DFT results

Calculations on the (010) surface of monoclinic HfO2 (space group P21/c) (10.4 Å film) with HSE06@PBE yield a calculated energy band gap of 3.3 eV. Measurements on bulk HfO2 (monoclinic, P21/c) find a band gap of 5.8 eV.

With HSE06@PBE, we obtain for a sheet of As₄SO₂Se₃ a calculated energy band gap of 1.3 eV.

With PET-OMat-S+D3(BJ) (machine-learned potential), we obtain for ScAlP₂ (space group P3m1) a c44 of 5.87 GPa and a Poisson's ratio from the Hill-averaged bulk and shear moduli of 0.419.

Calculations on ruthenium dioxide (RuO₂) (space group P4₂/mnm) with GGA-PBE yield a DOS within ~0.2 eV of EF of 0.559 states/eV per atom.

Calculations on Y₂Sc₃N₅ (space group Immm) with optB88-vdW (remark: doubtful: the gap is so narrow that the bands may be crossed or inverted) yield a calculated direct band gap of 0.449 eV.

With r2SCAN+D3(BJ), we obtain for a sheet of antimony selenide (Sb₂Se₃) (space group Pnma) (1 ML) an E_vac − E_CBM of 4.3 eV. Measurements on Sb2Se3 (Pnma) find an electron affinity of 4.15 eV.

With PBE+D2, we obtain for GeC₂Si₃N₈ (space group Pm) (remark: doubtful: it includes the strain energy of another functional's geometry) an E_form of -0.3 eV atom⁻¹.

Calculations on ZnCuSi₂O₆ (space group Cm) with PBE+D3 yield a total magnetic moment per atom of 0.1 μB/atom.

With r²SCAN, we obtain for the (001) surface of α-Sr2CrO4 (space group I4/mmm) (6.4 Å film) (remark: doubtful: it includes the strain energy of another functional's geometry) a surface energy per unit area of 0.7 J/m2.

With r²SCAN, we obtain for ordered PbSe₀.₅Te₀.₅ (space group P4/mmm) a lattice constant a of 4.505 angstrom, a c-axis length of 6.372 angstrom, a volumetric mass density of 7.975 g/cm³, an average nearest-neighbor distance of 3.185 angstrom and an average bond length from Se to its 6 closest atoms of 3.186 angstrom.

With optB88-vdW, we obtain for the ordered CaSn₀.₅Ge₀.₅ (0 1 0) surface (space group Amm2) (9.4 Å thick film) an E_vac − EF of 2.8 eV.

Calculations on the C49 titanium disilicide (0 0 1) surface (3.6 Å thick film) with r²SCAN yield a surface energy per unit area of 1.8 J/m2.

With vdW-DF-cx, we obtain for zinc-blende SiGe (space group F-43m) a calculated energy band gap of 0.6 eV. When Si0.5Ge0.5 (alloy, amorphous) is measured, the optical gap is 1.45 eV (film, hydrogenated a-Si,Ge:H, about 50 at.% Ge, glow discharge, Tauc plot).

Calculations on ordered Hf₀.₂₅Ti₀.₇₅Si (space group Pmmm) with GGA-PBEsol yield a DOS within ~0.4 eV of EF of 0.560 states/eV per atom.

With DFT-LDA, we obtain for HfVO₄ (space group P2₁) a calculated energy band gap of 0.0 eV.

Calculations on the YPaO₄ (1 1 0) surface (space group I4₁/amd) (5.7 Å thick film) with r²SCAN yield a valence band maximum below the vacuum level of 4.8 eV.

Calculations on Ga3AlN2P2 (space group P3m1) with MACE-MPA-0 (machine-learned potential) yield an E_form of -0.4 eV atom⁻¹.

Calculations on the (112̄0) facet of cobalt aluminide (CoAl) (space group R3̄m) (6.7 Å thick film) with GGA-PBEsol yield an average nearest-neighbor distance of 2.416 angstrom, a slab thickness between the outermost nuclei of 5.532 angstrom and a minimum distance between any two atoms of 2.335 angstrom.

With GGA-PBE, we obtain for the half-Heusler lithium zinc nitride (1 1 0) surface (10.3 Å thick film) a calculated energy band gap of 0.6 eV. As measured, bulk LiZnN (F-43m) has a band gap of 1.98 eV (photoacoustic spectroscopy).

Calculations on an I_Cl center in tetragonal lanthanum oxychloride (1 out of 16) with GGA-PBE yield a calculated maximum gap around the Fermi energy of 3.920 eV and a calculated highest occupied to lowest unoccupied eigenvalue gap of 3.920 eV.

Calculations on TaNbMoCo9 (space group R3m) with GGA-PBEsol yield an atomic volume of 11 Å³ per atom.

With rev-vdW-DF2, we obtain for Sb substituting for Se (site 2 of 2) in Mo4S3Se2Te3 (space group P3m1) (16.7% Sb) a calculated highest occupied to lowest unoccupied eigenvalue gap of 0.000 eV.

Calculations on a Nb_W center in tungsten (W) (12.5% Nb doping) with GGA-PBEsol yield a DOS within ~0.4 eV of EF of 0.428 states/eV per atom.

Calculations on RuIr (space group P3̄m1) with GGA-PBEsol yield an atomic volume of 14 Å³ per atom.